Simulation summary

SiC (space group P3m1), +1.5% biaxial strain in the (0001) plane, other dimensions held by PBE0@PBE => calculated band gap 3.26 eV; vs experimental value: unstrained SiC (hexagonal, P63mc): band gap 2.86 eV (single crystal)
Cs2AgAuCl6 (space group Fm-3m) by DFT (PBEsol) => density of states within about 0.2 eV of the Fermi level 0.229 states/eV per atom
ordered NbAs0.5P0.5 (space group Imm2), -1% (100) biaxial strain by DFT (PBEsol) (remark: doubtful: the k-mesh, or the interpolation on it, may be too coarse) => mean Fermi velocity 3.122 10⁵ m/s
GaAl2P2As (space group P3m1) by HSE06@PBE => calculated smallest direct gap 2.618 eV
VCo2Al (space group Fm-3m) by SevenNet-l3i5 (machine-learned potential) => volume 11.9 Å³/atom
SmLaSb2Te2 (space group P4mm), -0.75% (100) biaxial strain by PET-OMat-S (machine-learned potential) => energy relative to the unstrained cell 0.980 meV/atom, mean in-plane stress, positive in tension -0.693 GPa
ordered Ga1.5Al0.5NP (space group Cm) by DFT (PBEsol) => energy of formation -0.33 eV/atom
RbBe2BO3F2 (space group R32), -1.2% biaxial strain in the (0001) plane by PBE0@PBE => calculated band gap 8.62 eV; vs experimental value: unstrained RbBe2BO3F2 (R32): optical gap 8.18 eV (UV absorption edge)
Mg2Zn2S3Se (space group Pm) by MACE-MPA-0 (machine-learned potential) => volume 22.6 Å³/atom
Sr2ZrRuO6 (space group I4/m), +1% uniaxial strain along [001] by MACE-MPA-0 (machine-learned potential) => volume 13.5 Å³/atom
1T-PtSe2 (space group P-3m1) by r2SCAN+rVV10 (remark: doubtful: it relaxed to a cell whose proportions differ from the given one's by over 8%) => volume 21.1 Å³/atom; vs experimental value: volume 20.18 Å³/atom (diffraction)
Mo4Co3Ni5Sn4 (space group P-43m) by DFT (PBEsol) (remark: doubtful: it includes the strain energy of another functional's geometry) => energy of formation 0.09 eV/atom